DFT results

Calculations on a (100) slab of CuNb2O6 [P-1] (t_film = 10.9 Å) with PBEsol (remark: not the ground state) yield an electron affinity (EA) of 5.62 eV.
With PBEsol, we obtain for a Si atom occupying a Ga lattice site (Si_Ga) in GaPtU [P-62m] (11.1% Si-doped) an average DOS within approximately ±0.4 eV of the Fermi level of 1.806 states/eV per atom, a spin polarization around the Fermi energy of 68.45 %, a M_tot per cell of 18.51 μ_B and a largest on-site spin moment of 1.825 μ_B.
With CAM-B3LYP, we obtain for Au2Cu2AlIn3Te8 [C2] a calculated band gap of 3.14 eV.
With PBEsol+SOC, we obtain for the (10-10) surface of PdNi3 [R-3m] (3.7 Å film) a magnetic moment of 0.64 μB/atom.
Calculations on Co7Rh [Fm-3m] with r2SCAN yield an average DOS within approximately ±0.4 eV of the Fermi level of 0.777 states/eV per atom, a spin polarization around the Fermi energy of -64.98 % and a largest on-site spin moment of 2.004 μ_B.
Calculations on ordered BaGaAlSe2.5S1.5 [P1] with r2SCAN yield an aggregate shear-wave velocity VS of 2.109 km/s and an elastic Debye temperature θD of 229.7 K.
Calculations on IMg2S2Te5Zn6 [P1] (close dopant pair) with HISS yield a calculated occupied-unoccupied gap of 1.804 eV.
Calculations on Sc substituting for Ca in CaAl4 [I4/mmm] (1 in 9) with PBEsol yield an energy of substitution of 0.79 eV.
Calculations on a neutral vacant Hf site (Va_Hf) in Hf4NiSi [I422] (24 atoms per supercell) with r2SCAN yield an average displacement of first-nearest-neighbor atoms away from the defect site of -0.026 angstrom and a maximum host-atom displacement of 0.421 angstrom.
Calculations on a (10-10) slab of Ge2LaMn3 [P6_3/mmc] (t_film = 3.5 Å) with HSE06 yield a magnetic moment of 2.27 μB/atom.
Calculations on the (11-20) surface of CsScCdCl6 [P312] (6.7 Å film) with r2SCAN yield a specific surface energy of 0.18 J/m².
With MVS, we obtain for a (001) slab of stishovite (O2Si) [P4_2/mnm] (t_film = 9.4 Å) a calculated band gap of 3.80 eV. Experiment gives bulk O2Si (P42/mnm) an optical gap of 8.75 eV (single crystal, 290 K, optical absorption threshold).
With PBEsol, we obtain for Cr8Rh [I4/mmm] a V/N of 11.5 Å3/atom.
Calculations on Ca2SnS3O [Pmc21] with r2SCAN yield a V/N of 20.5 Å3/atom.
Calculations on CuScSrTe3 [P2_1/m] with PBEsol yield a Hill shear modulus of 21.86 GPa, a modulus of elasticity (Hill average) of 55.92 GPa, a ν (Hill average) of 0.279, a polycrystalline longitudinal sound velocity of 3.510 km/s, an aggregate shear-wave velocity VS of 1.943 km/s and an elastic Debye temperature θD of 213.1 K.
Calculations on a neutral vacant Ge site (Va_Ge) (site 2 of 2) in CGe2Si3 [C222_1] (relative to the pure elements, supercell of 24 atoms) with HSE06 (remark: doubtful: it includes the strain energy of another functional's geometry) yield an energy of formation of 2.52 eV.
With HSE06, we obtain for As2GeNi5 [Immm] (remark: doubtful: it includes the strain energy of another functional's geometry) an E_f of -0.27 eV atom⁻¹.
Calculations on SSeZr [Pnma] with HSE06 yield a calculated direct band gap of 1.577 eV.
Calculations on a neutral Ga antisite on the Cu site (Ga_Cu) (site 2 of 2) in ordered Cu3In0.5Ga0.5 [P-6m2] (24 atoms per supercell) with BEEF-vdW yield an average DOS within approximately ±0.4 eV of the Fermi level of 0.298 states/eV per atom.
Calculations on a Pb atom occupying a Cu lattice site (Pb_Cu) (site 1 of 2) in Cu3PSe4 [Pmn2_1] (1 out of 12) with PET-MAD-S 1.6+D3(BJ) (machine-learned potential) yield an energy of substitution of 0.46 eV.
With GW (G0W0@r²SCAN), we obtain for SrLa2RuO6 [R-3] a calculated occupied-unoccupied gap of 1.569 eV.
With r2SCAN, we obtain for a neutral S antisite on the Se site (S_Se) (site 7 of 7) in ordered VPtS0.5Se3.5 [Pm] (relative to the pure elements, supercell of 24 atoms) (remark: doubtful: it includes the strain energy of another functional's geometry) an energy of formation of -0.09 eV.
Calculations on B substituting for Si in Cu2MnSiSe4 [I-42m] (1 in 4) with vdW-DF-cx (remark: doubtful: it includes the strain energy of another functional's geometry) yield an energy of substitution of 0.75 eV.
With r2SCAN, we obtain for a Pb atom occupying an In lattice site (Pb_In) in Cu9In2Ti [R-3m] (1 out of 8) a lattice parameter a of 4.876 angstrom, a cell length c of 24.24 angstrom, an avg. dopant–NN distance (16 neighbors) of 3.021 angstrom and a lattice volume change on a per-atom basis of 0.770 %.
Calculations on a (010) slab of AsIn4NP2 [Cm] (t_film = 8.0 Å) with HSE06 (remark: doubtful: it includes the strain energy of another functional's geometry) yield a specific surface energy of 0.52 J/m².
With LDA, we obtain for a neutral Pd antisite on the Ti site (Pd_Ti) (6-fold site) in PdSb5Ti10 [C2] (relative to the pure elements, supercell of 32 atoms) (remark: doubtful: it includes the strain energy of another functional's geometry) an energy of formation of 0.61 eV.
With PET-OMat-S (machine-learned potential), we obtain for K2PdTe2 [Immm] a V/N of 33.5 Å3/atom.
Calculations on a (0001) film of Al2Cu2Ni (film thickness ~10 Å, plane indexed on the ordered lattice, Mn replacing the outermost Al atoms) with r2SCAN yield a calculated band gap of 0.00 eV.
Calculations on C4Nb3Sc2 [C2/m] with HSE06 yield a calculated band gap of 0.00 eV.
Calculations on CuNbO3 [P-1] with r2SCAN yield an E_f of -2.10 eV atom⁻¹.
Calculations on In4HfSn2O12 [P1] with r2SCAN (remark: doubtful) yield a hole eff. mass (directional harmonic avg.) of 3.667 m_e.
Calculations on GdOs2Si2 [I4/mmm] with r2SCAN yield a calculated band gap of 0.00 eV.